Within r²SCAN, In3PSb2 (space group Pmm2, no. 25) is found to have a mean atomic volume of 31.8 Å3/atom.

TeO2 (space group C2, no. 5) was studied in r²SCAN (remark: doubtful: it relaxed to a cell whose proportions differ from the given one's by over 8%), where its mean atomic volume equals 15.9 Å3/atom. Experiment gives TeO2 (P41212) a volume of 14.66 Å³/atom (diffraction).

InGaYP3 (space group P63mc) was studied in PET-MAD-S 1.6 (machine-learned potential), where its mean atomic volume equals 25.7 Å3/atom.

Within HSE, Rh2PdZn3 (space group P4/mmm, no. 123) is found to have a mean atomic volume of 13.6 Å3/atom.